{"formula": "GeO₂Sn", "sg": "P4/nmm, no. 129", "case": "+4.5% biaxial strain in the (001) plane, other dimensions held", "xc": "LDA", "calculated electronic band gap [eV]": 1.06}
{"formula": "GeSi₃", "sg": "P2₁/m, no. 11", "xc": "HSE06", "calculated electronic band gap [eV]": 0.88}
{"formula": "CrKLaO₃", "sg": "C2, no. 5", "case": "+0.8% biaxial strain in the (001) plane", "xc": "HSE06", "calculated electronic band gap [eV]": 2.33}
{"formula": "AlGaN₂", "sg": "P3m1, no. 156", "case": "-1.2% biaxial strain in the (0001) plane", "xc": "HSE06@PBE", "calculated electronic band gap [eV]": 3.91}
{"formula": "AsHg₆Sb₃", "sg": "R-3m, no. 166", "xc": "r²SCAN", "calculated electronic band gap [eV]": 0.00}
{"formula": "FeLi₂Te₂", "sg": "P-4m2, no. 115", "case": "+1% biaxial strain in the (001) plane, other dimensions held", "xc": "PBEsol", "remark": "not the ground state", "calculated electronic band gap [eV]": 0.00}
{"formula": "BaHf₂O₆Sr", "sg": "Fm-3m, no. 225", "case": "on the lattice of BaSrTi2O6", "xc": "PBE", "calculated electronic band gap [eV]": 3.95}
{"formula": "beta-quartz O₂Si", "observed": "O2Si (hexagonal, P3121): band gap 8.9 eV (direct)", "xc": "PBEsol", "calculated electronic band gap [eV]": 5.49}
{"formula": "As₄CaNi₄Sr", "sg": "C2/m, no. 12", "case": "+3% uniaxial strain along [100]", "xc": "PBE", "calculated electronic band gap [eV]": 0.00}
{"formula": "AsGa₂InSb₂", "sg": "P3m1, no. 156", "case": "at 6 GPa", "xc": "HSE06@PBE", "calculated electronic band gap [eV]": 0.91}
{"formula": "Ba2OS", "sg": "R-3m", "case": "-1% biaxial strain in the (0001) plane", "xc": "HSE06@PBE", "calculated electronic band gap [eV]": 2.96}
{"formula": "PbBr2", "sg": "P42/mnm", "case": "-0.5% biaxial strain in the (001) plane", "observed": "unstrained PbBr2 (Pnma): band gap 4.1 eV (8 K, two-photon excitation spectroscopy)", "xc": "PBEsol", "calculated electronic band gap [eV]": 2.40}
{"formula": "BiGeSbTe₄", "case": "two-dimensional (2D) nanosheet", "xc": "HSE06", "calculated electronic band gap [eV]": 1.22}
{"formula": "BrCl₅CsIn₂Rb", "sg": "Imm2, no. 44", "xc": "PBE+D3", "calculated electronic band gap [eV]": 1.14}
{"formula": "HfN₃TiZr", "sg": "P3m1, no. 156", "case": "-1.2% biaxial strain in the (0001) plane", "xc": "optB88-vdW", "calculated electronic band gap [eV]": 0.00}
{"formula": "periclase (MgO)", "case": "at 1.5 GPa", "observed": "MgO (magnesia, Fm-3m) at ambient pressure: band gap 7.8 eV", "xc": "PBE0@PBE", "calculated electronic band gap [eV]": 7.41}